Calculated properties

At the DFT (PBE) level, SrPbRu2O6 (I-42m) shows a density of states within about 0.2 eV of the Fermi level of 0.495 states/eV per atom, a spin polarisation near the Fermi level of -33.23 % and a largest spin moment on one atom of 1.236 μB. At the PET-OMAD-S+D3(BJ) (machine-learned potential) level, ordered AlTe₀.₅Se₀.₅ (R3m) shows a bulk modulus of 36 GPa. According to PBE+D3(BJ), SrCdAsBr (Pmm2) has a volume of 29.6 Å³ per atom. According to BLYP, a two-dimensional structure of CdTeMoO₆ has an electron affinity of 4.55 eV. At the DFT (PBE) level, a sheet of MoS2 (+0.8% biaxial strain in its plane) shows an ionization potential of 5.74 eV. According to AM05, ordered Sn₀.₂Si₀.₈C (I4̄) has a hole mass (harmonic mean over directions) of 0.478 m_e. According to MACE-MPA-0 (machine-learned potential), NiPt (Pm3̄m) has a formation energy of -0.01 eV per atom. Measurements on NiPt (P4/mmm) find a formation enthalpy of -19 kJ/mol, or -0.096 eV/atom (298 K, calorimetry). According to DFT (PBEsol), Mn (Im3̄m) has a net magnetic moment of 0.71 μB per atom. According to optB88-vdW, Ru₃NiGeSi₃ (Pm) has a volume of 13.9 Å³ per atom. According to DFT (LDA), B5P3As2 (R3m) (-1.5% uniaxial strain along [0001]) has a theoretical band gap of 1.09 eV. According to DFT (PBEsol), Cd₂SeSO₈ (Amm2) has a hole mass (harmonic mean over directions) of 1.579 m_e. According to DFT (r2SCAN), Li₂Mn₂B₂O₇ (P2₁/m) has a largest spin moment on one atom of 3.760 μB.